CoNi [R-3m], (0001) surface, 8.0 Å film by PBEsol+DMFT => largest lasting moment of a d shell in the paramagnet 0.856 μB, largest instantaneous moment of a d shell 1.627 μB, mass enhancement of the quasiparticles 2.646
tetragonal zircon BiVO4, substitutional erbium on the bismuth site, 1 out of 6 by r²SCAN (remark: doubtful: it includes the strain energy of another functional's geometry) => substitution energy -6.1 eV
CuAl8, film, in (100) orientation,, approximately 8 Å thick, {110} in cubic notation, with cobalt replacing the outermost aluminum by PBEsol+DMFT => largest lasting moment of a d shell in the paramagnet 0.592 μB, largest instantaneous moment of a d shell 1.476 μB, mass enhancement of the quasiparticles 1.959
AgBiTe2 [No. 166], substitutional phosphorus on the tellurium site, 1 out of 14 by r²SCAN => substitution energy 1.1 eV
MgCdZn2Se4 [No. 8], (010) facet, 4.1 Å slab by GGA-PBEsol => electron affinity 3.5 eV
YAgSe2 [P-3m1], (11-20) surface, 8.0 Å film by HISS => calculated smallest direct gap 3.039 eV
Ga3Al5N7As [No. 8] by GGA-PBEsol => density of states within about 0.4 eV of the Fermi level 0.039 states/eV per atom
Cu2GeTeSe2 [No. 36] by r²SCAN => volume 23 Å³/atom
TaNb2WS8 [P-6m2], neutral Ta vacancy, 48-atom cell, from the pure elements by r²SCAN+SOC (remark: doubtful: it includes the strain energy of another functional's geometry) => defect formation energy 5.8 eV
In7GaTe3Se5 [P3m1], neutral Se vacancy (site 1 of 5), 48-atom cell by HISS => calculated widest gap near the Fermi level 0.831 eV, calculated gap between filled and empty levels 0.831 eV
RbAu2PSe4 [I222] by HISS => calculated band gap 2.5 eV
CaMo2O4 [No. 63], neutral oxygen self-interstitial, calculated in a cell of 42 atoms by OFR2 => density of states within about 0.4 eV of the Fermi level 0.284 states/eV per atom
K2SrSnBr6 [No. 146], substitutional tellurium on the bromine site (site 2 of 2), x_Te = 16.7% by PBEsol+D3(BJ) (remark: doubtful) => net spin moment of the cell 0.500 μB, largest spin moment on one atom 0.320 μB
V3GaO8 [Cm] by r²SCAN => lattice constant a 11.93 Å, lattice constant b 3.671 Å, lattice constant c 6.422 Å, β of the conventional cell 106.9 °
Hf4ZrS8Te2 [No. 156] by SCAN+rVV10 => density of states within about 0.4 eV of the Fermi level 0.218 states/eV per atom
ScZn2BiO6 [R3], Au substituting for Zn (site 2 of 2), 1 in 8 by r²SCAN+D3(BJ) (remark: doubtful: it includes the strain energy of another functional's geometry) => substitution energy 5.2 eV
W3Se5Te [No. 8] by HSE06+D3 => mean distance from Se to its 3 nearest neighbours 2.517 Å
RhIn2 [P-62m], (10-10) surface, 12.8 Å film by N12 => work function 3.8 eV
La2Pd4P3 [No. 119] by HSE (remark: doubtful: it includes the strain energy of another functional's geometry) => energy of formation -1.3 eV/atom
NbO2I, Br substituting for I in a sheet, 12.5% Br by GGA-PBEsol (remark: doubtful) => electron affinity 5.0 eV
Ni2AgSi, (110) film, about 8 Å thick (on the ordered crystal's own axes), with Au for the outermost Ag by HSE => work function 4.8 eV
LaZnNiGe2 [No. 119], substitutional magnesium on the zinc site, 1 out of 5 by SevenNet-0 (machine-learned potential) => substitution energy -0.1 eV
tetragonal LaVO4 [No. 141] by HSE => bulk modulus 117 GPa; vs experimental value: LaVO4 (I41/amd): bulk modulus 93 GPa (nanostructure, high-pressure XRD)
Cs2TeO2F4 [C2/m], (010) surface, 9.4 Å film by GGA-PBEsol => electron affinity 3.3 eV
HfTiGa4Al6 [I-42m] by HSE (remark: doubtful: the cell and its end members may not have kept one structure) => energy of mixing from HfGa2Al3 and TiGa2Al3 in the P-4m2 structure 6.450 meV/atom
RbLuO2 [No. 194], (11-20) facet, 6.8 Å slab by HSE => surface energy 0.8 J/m2
PbMgAsO4Cl [C2/c] by mBJ (remark: doubtful) => mean electron mass 2.48 m_e
YScAg4 [P4/mmm], (110) surface, 10.1 Å film by r²SCAN+rVV10 => work function 3.9 eV
K2PbHfSe4 [No. 10], substitutional yttrium on the hafnium site, 1 out of 4 by HSE => calculated widest gap near the Fermi level 1.486 eV, calculated gap between filled and empty levels 0.000 eV
RbSnBi [No. 186], substitutional aluminum on the tin site, 1 out of 8 by AM05 (remark: doubtful: it includes the strain energy of another functional's geometry) => substitution energy 1.0 eV
Ag6TeO6 [R-3], (11-20) surface, 5.1 Å film by HSE => electron affinity 4.5 eV
La2Y2Ge2O [No. 139], (100) facet, 9.1 Å slab by GGA-PBEsol => work function 2.9 eV